r²SCAN+SOC gives IrRh₃In₄ [Im3̄m] a volume of 16.5 Å³/atom.
HSE06 predicts that MoFeCoPb [F4̄3m] (remark: doubtful) has a volume of 15.6 Å³/atom.
LDA+U predicts that YCsO2 [P63/mmc] has a volume of 19.4 Å³/atom.
HISS predicts that Heusler TiCu₂Al (-1.5% axial strain in the [110] direction) has a volume of 13.3 Å³/atom. Experimentally, unstrained TiCu2Al (Fm-3m) has a volume of 13.66 Å³/atom (diffraction).